{"formula": "monoclinic ZrTiSn2S8", "sg": "P2/m, monoclinic", "case": "Br-for-S substitution (next to 2 Sn and 1 Ti), 1 out of 16", "xc": "HSE06+D3(BJ)", "remark": "doubtful: it includes the strain energy of another functional's geometry", "substitutional energy [eV]": -0.44}
{"formula": "(110)-oriented tetragonal HfTa2Mn3 surface", "sg": "P4/mmm, tetragonal", "case": "4.3-Å-thick slab", "xc": "HSE06 hybrid DFT", "vacuum work function [eV]": 4.50}
{"formula": "monoclinic CaNi4Ga8", "sg": "C2/m, monoclinic", "case": "neutral Ga-site vacancy (10-fold site), 26 atoms/cell", "xc": "HSE12", "density of states N(E) averaged over approximately EF ± 0.4 eV [states/eV per atom]": 0.275}
{"formula": "(010)-oriented marcasite-type OsTe2 surface", "case": "12.8-Å-thick slab", "xc": "r2SCAN+rVV10", "E_vac − E_CBM [eV]": 4.86}
{"formula": "Mg5PdAg4", "sg": "P4/mmm", "case": "(110) surface, 9.2 Å film", "xc": "DFT (PBEsol)", "density of states N(E) averaged over approximately EF ± 0.2 eV [states/eV per atom]": 0.449}
{"formula": "monoclinic RuRh2Pt6", "sg": "C2/m, monoclinic", "xc": "PET-OMAD-S (machine-learned potential)", "volume per atom [Å³ per atom]": 14.4}
{"formula": "Heusler MnCo2Si", "sg": "Fm-3m", "case": "As substituting for Si, 1 in 8", "xc": "r2SCAN+rVV10", "substitutional energy [eV]": 1.08}
{"formula": "monoclinic CsRbSrSn2S4", "sg": "Cm, monoclinic", "xc": "HSE06 hybrid DFT", "volume per atom [Å³ per atom]": 32.0}
{"formula": "(10-10)-oriented hexagonal MnFeAs surface", "sg": "P-62m, hexagonal", "case": "5.4-Å-thick slab", "xc": "HSE06 hybrid DFT", "calculated band gap [eV]": 0.00}
{"formula": "trigonal Al2C", "sg": "P-3m1, trigonal", "case": "Sn-for-Al substitution, 1 out of 18", "xc": "r2SCAN+rVV10", "remark": "doubtful", "substitutional energy [eV]": 1.62}
{"formula": "CuAl2-type Cr2B", "experimental value": "volume = 9.67 Å³/atom (diffraction)", "xc": "MACE-MPA-0 (machine-learned potential)", "volume per atom [Å³ per atom]": 9.4}
{"formula": "trigonal Sr3Ta2TiO9", "sg": "P-3m1, trigonal", "xc": "HSE06 hybrid DFT", "density of states N(E) averaged over approximately EF ± 0.4 eV [states/eV per atom]": 0.198}
{"formula": "TbHO2", "sg": "P21/m", "xc": "DFT (PBEsol)", "magnetic moment [μB per atom]": 1.50}
{"formula": "(10-11)-oriented rhombohedral Li2CaAg2As2 surface", "sg": "R-3m, rhombohedral", "case": "11.2-Å-thick slab", "xc": "PET-OMAD-S (machine-learned potential)", "surface energy per unit area [J/m^2]": 0.94}
{"formula": "CaTlSCl", "sg": "R3m", "case": "sheet, 3 layers", "xc": "optB88-vdW", "remark": "doubtful", "vacuum work function [eV]": 7.10}
{"formula": "tetragonal Ti3MoGa2", "sg": "P4/mmm, tetragonal", "xc": "SevenNet-0 (machine-learned potential)", "B0 [GPa]": 128}
{"formula": "trigonal Ta2W2SSe7", "sg": "P3m1, trigonal", "case": "Sb-for-Se substitution (site 3 of 7), 1 out of 21", "xc": "MS0", "remark": "doubtful: it includes the strain energy of another functional's geometry", "substitutional energy [eV]": 2.17}
{"formula": "(110)-oriented monoclinic In5Sn6 surface", "sg": "C2/m, monoclinic", "case": "16.2-Å-thick slab", "xc": "PET-OMAD-S (machine-learned potential)", "surface energy per unit area [J/m^2]": 0.33}
{"formula": "Au2BrI", "case": "Zn-for-Au substitution in a sheet, dopant: Zn, 25%", "xc": "DFT-LDA", "calculated maximum bandgap in the neighbourhood of the Fermi energy [eV]": 0.593, "calculated E_gap (HOMO-LUMO) [eV]": 0.000}
{"formula": "(11-20)-oriented trigonal Nb10Ge7 surface", "sg": "P-31m, trigonal", "case": "7.8-Å-thick slab", "xc": "DFT (PBEsol)", "vacuum work function [eV]": 4.10}
{"formula": "monoclinic Au3InGaSn", "sg": "P21/m, monoclinic", "case": "neutral Au-site vacancy (next to 3 Au, 3 Ga, 3 In and 1 Sn), 24-atom supercell, referenced to the pure elements", "xc": "HSE06 hybrid DFT", "remark": "doubtful: it includes the strain energy of another functional's geometry", "formation energy E_f [eV]": 0.88}
{"formula": "WPd2", "sg": "Immm", "case": "(100) surface, 4.1 Å film", "xc": "rMS-RPBEl", "vacuum work function [eV]": 4.59}
{"formula": "orthorhombic Mn2HfWO8", "sg": "Cmmm, orthorhombic", "xc": "r2SCAN meta-GGA", "remark": "not the ground state", "directionally averaged hole effective mass (harmonic mean) [mₑ]": 0.677, "largest atomic spin magnetic moment [μ_B]": 3.463}
{"formula": "monoclinic Bi2Sb2SeTe5", "sg": "C2/m, monoclinic", "case": "Pb-for-Bi substitution, 1 out of 6", "xc": "HSE06+D3(BJ)", "calculated maximum bandgap in the neighbourhood of the Fermi energy [eV]": 0.395, "calculated E_gap (HOMO-LUMO) [eV]": 0.000}